Computed values

compound	symmetry	case	method	mean density of states in a window of roughly ±0.2 eV centred on EF [states/eV per atom]	spin polarisation near the Fermi level [%]	max. atomic spin moment ms [μ_B]	measured
ScCo2Sn	Fm-3m	at 5 GPa	HISS	0.356	-50.28	1.826	ScCo2Sn (Fm-3m) at ambient pressure: ordered moment = 0.55 μB (for Co, magnetization at 5 K)